Computed values

C3N4 [P63/m] by diffusion Monte Carlo on cohesion (with LDA's fixed nodes, against r2SCAN) -> correction by diffusion Monte Carlo to the cohesive energy 0.01 eV per atom
Li$_{4}$P$_{2}$O$_{8}$·4H$_{2}$O [P2$_{1}$/c, #14], (100) facet by r2SCAN+rVV10 -> ionization energy 6.1 eV
PdCdSb [F-43m], (110) surface by DFT (r2SCAN) -> surface energy 0.8 J/m²
Ni-diopside (CaNiSi$_{2}$O$_{6}$) by r2SCAN+U -> formation energy -2.9 eV per atom
Zn$_{2}$Mo$_{3}$O$_{8}$ [P6$_{3}$mc, #186] by hybrid DFT (HSE06) -> formation energy -1.8 eV per atom
MoCoSi [Pnma, #62], (210) facet by DFT (r2SCAN) -> work function 4.8 eV
Ca$_{2}$IrN$_{2}$ [I4/mmm, #139] by DFT (r2SCAN) -> density 6.21 g/cm³, energy above competing phases 2 meV/atom, states at Fermi level 0.39 per eV per atom
Co$_{4}$GaGe$_{3}$ [R3, #146] by DFT (r2SCAN) -> largest atomic moment 0.89 μB, magnetisation 0.36 T, size of the spin polarisation at Fermi level 100 %, lead of parallel spins over the best other order 14.9 meV per magnetic atom
YPtSb [F-43m] by revTPSS -> formation energy -1.1 eV per atom
epsilon-In$_{2}$S$_{3}$ by G0W0@r2SCAN -> least direct gap by G0W0 from r2SCAN 1.75 eV, excess of the least direct gap over the band gap by G0W0 from r2SCAN 0.23 eV; vs experimental value: In2S3 (β, I41/amd): smallest direct gap 2.03 eV (300 K, optical)
wurtzite CdS [P63mc] by DFT (r2SCAN) -> shear modulus 17 GPa, Young's modulus 46.5 GPa; vs experimental value: shear modulus 15 GPa (hexagonal, 293 K, polycrystal average from single-crystal data), Young's modulus 42 GPa
Ti4O5 [I4/m] by DFT (r2SCAN) -> volume 10 Å³ per atom
Li3SrPd [P-1] by DFT (r2SCAN) -> bulk modulus 21 GPa
Cd$_{3}$BeS$_{4}$ [I-42m, #121] by r2SCAN+rVV10 -> shear modulus 24 GPa, Young's modulus 64 GPa
Cu$_{2}$InSe$_{2}$S [Cmc2$_{1}$, #36], (010) facet by DFT (r2SCAN) -> surface energy 0.4 J/m²
CaGeN$_{2}$ [I-42d, #122], (102) facet by DFT (r2SCAN) -> surface energy 1.6 J/m²
Mn$_{13}$Fe$_{3}$ [Amm2, #38] by DFT (r2SCAN) -> volume 13 Å³ per atom
Sr$_{2}$NiWO$_{6}$ [I4/m, #87], start: r²SCAN by spin-polarised G0W0@r2SCAN -> margin from the conduction edge up to the lowest empty d level by G0W0 from r2SCAN 0.00 eV
Fe7Ti5O18 [P1] by r2SCAN+U -> shear modulus 68 GPa, Young's modulus 182 GPa
B2 FeRh by DFT (r2SCAN) -> volume 13 Å³ per atom; vs experimental value: volume 13.41 Å³/atom (diffraction)
CaAgF3 [R3c] by AFQMC on cohesion (with the RPA's size correction) -> cohesive energy by AFQMC 4.37 eV per atom, share of the cohesive energy that comes from correlation 26.5 %
chalcopyrite CdSiP$_{2}$ by r2SCAN+rVV10 -> density 3.99 g/cm³, energy above competing phases -121 meV/atom, cohesive energy 3.59 eV/atom; vs experimental value: density 4 g/cm³ (chalcopyrite)
MgGeAsP [I2$_{1}$2$_{1}$2$_{1}$, #24] by r2SCAN+rVV10 -> formation energy -0.4 eV per atom
KGe$_{2}$N$_{3}$ [Cmc2$_{1}$, #36], (110) facet by DFT (r2SCAN) -> ionization energy 3.9 eV
wurtzite-derived Mg$_{2}$SbN$_{3}$ by DFT (r2SCAN) -> shear modulus 64.7 GPa, Young's modulus 165 GPa
HgSbAs [I212121] by rev-vdW-DF2 -> magnetic moment 0.0 μB per atom
Mn$_{2}$SiB$_{2}$ [Cmmm, #65] by PBEsol+DMFT at 600 K with a fixed double counting -> magnetic ions' share of the states at the poorer edge of the gap by DMFT, taken as 0 if there is no gap or a wide band sets it 0.00 %, mean lasting moment of the Mn atoms by DMFT 0.98 μB
Gd$_{5}$Au$_{2}$Te [I4/mcm, #140] by DFT (r2SCAN) -> magnetic moment 5.0 μB per atom
Rb2NiO2 [I4/mmm], (211) surface by r2SCAN+U -> surface energy 0.3 J/m²
Y$_{2}$TiWO$_{8}$ [C2, #5] by G0W0 with the Bethe-Salpeter equation (from r2SCAN) -> energy of the lowest direct exciton by G0W0 and the Bethe-Salpeter equation 4.15 eV, computed binding energy of the exciton that the optical gap counts 0.80 eV
Mo$_{3}$Zn$_{2}$N [P4$_{1}$32, #213] by r2SCANh -> computed band gap 0.0 eV
monoclinic Ag2HgSSnTe3 [Cm, monoclinic] by r2SCAN+rVV10 -> formation energy -0.2 eV per atom